## monoclinic RbAgPS$_{3}$ (C2/m)
r2SCAN results
atomic volume: 26.2 Å3/atom

## BiSb (R3m)
rev-vdW-DF2 results
atomic volume: 33.6 Å3/atom

## monoclinic In$_{2}$S$_{5}$ (C2/c)
HSE06+D3 results
atomic volume: 23.0 Å3/atom

## monoclinic NaMgBO$_{3}$ (C2/c)
r2SCAN+rVV10 results
atomic volume: 9.8 Å3/atom
measured: volume 10.02 Å³/atom (295 K, diffraction)

## orthorhombic ordered Sc$_{0.5}$Al$_{0.5}$N (Pmc2$_{1}$)
HSE06 results
atomic volume: 12.1 Å3/atom

## monoclinic Sr$_{3}$Ga$_{2}$As$_{4}$ (C2/c)
r2SCAN+rVV10 results
atomic volume: 26.7 Å3/atom

## monoclinic WO$_{2}$F (C2/c)
r2SCAN+U results
atomic volume: 14.8 Å3/atom

## tetragonal Fe$_{7}$Ga (I4/mmm)
r2SCAN+rVV10 results
atomic volume: 11.8 Å3/atom

## Y2Cu2Ge3 (Cmcm)
r2SCAN results
atomic volume: 18.6 Å3/atom

## tetragonal magnesium germanium diphosphide (I-42d)
HSEsol results
atomic volume: 21.6 Å3/atom

## NbVC (P3m1)
r2SCAN results
atomic volume: 12.5 Å3/atom

## tetragonal CdGa$_{4}$Sb$_{4}$S (I-4)
r2SCAN results
atomic volume: 28.1 Å3/atom

## SnO(SO4) (C2/c)
r2SCAN+rVV10 results
atomic volume: 12.9 Å3/atom

## orthorhombic Ca$_{2}$PrSi$_{4}$ (Immm)
r2SCAN results
atomic volume: 22.3 Å3/atom

## tetragonal AgCu$_{2}$SbS$_{4}$ (I-4)
r2SCAN+rVV10 results
atomic volume: 20.5 Å3/atom

## CsAlF4 (P-62m)
r2SCAN results
atomic volume: 16.0 Å3/atom
measured: volume 16.12 Å³/atom (diffraction)

## tetragonal MgPdZn$_{2}$ (I4/mmm)
r2SCAN+rVV10 results
atomic volume: 14.6 Å3/atom

## kagome-staircase manganese(II) orthovanadate
r2SCAN results
atomic volume: 11.6 Å3/atom
measured: volume 11.99 Å³/atom (diffraction)

## La2MgTiO6 (P21/c)
r2SCAN results
atomic volume: 12.2 Å3/atom
measured: volume 12.10 Å³/atom (diffraction)

## rhombohedral Ba$_{3}$W$_{2}$O$_{9}$ (R-3c)
r2SCAN results
atomic volume: 14.9 Å3/atom
measured: volume 14.77 Å³/atom (diffraction)

## monoclinic Cu$_{2}$CdIn$_{2}$Se$_{5}$ (Cm)
r2SCAN results
atomic volume: 25.4 Å3/atom

## HfNb3C4 (Cmmm)
r2SCAN results
atomic volume: 11.5 Å3/atom

## orthorhombic CuInSeS (I2$_{1}$2$_{1}$2$_{1}$)
r2SCAN+rVV10 results
atomic volume: 22.5 Å3/atom

## AgGaSiO4 (R3c)
r2SCAN results
atomic volume: 18.7 Å3/atom

## triclinic copper(II) metavanadate
r2SCAN+U+rVV10 results
atomic volume: 10.7 Å3/atom

## orthorhombic GeBrF$_{3}$ (Cmc2$_{1}$)
HSE06+D3 results
atomic volume: 21.7 Å3/atom

## monoclinic Cu$_{2}$MgIn$_{2}$S$_{5}$ (Cm)
r2SCAN results
atomic volume: 21.5 Å3/atom

## monoclinic CaLaCrVO$_{6}$ (Pc)
r2SCAN results
atomic volume: 11.3 Å3/atom

## hexagonal SrMg$_{2}$Zn$_{3}$ (P6/mmm)
r2SCAN results
atomic volume: 21.3 Å3/atom

## YMn2Pd9 (P4/mmm, no. 123)
r2SCAN results
atomic volume: 15.6 Å3/atom

## Zn3BeSe4 (R3m)
r2SCAN results
atomic volume: 21.4 Å3/atom

## rhombohedral Ba$_{3}$ZnO$_{4}$ (R-3c)
r2SCAN results
atomic volume: 18.6 Å3/atom